Simulation summary

- ordered W₀.₅Mo₀.₅S₂ (P6̄m2), under +2% of biaxial strain in the (0001) plane: GGA-PBEsol calculated widest gap near the Fermi level 0.565 eV, calculated gap between filled and empty levels 0.565 eV [measured: unstrained W0.5Mo0.5S2 (alloy, P63/mmc): band gap = 1.4 eV (photoluminescence at ambient conditions)]
- Al₂Ta₃TiC₂ (P3m1), neutral Ta vacancy defect (site 2 of 3), 32-atom cell: vdW-DF-C09 density of states within about 0.4 eV of the Fermi level 0.353 states/eV per atom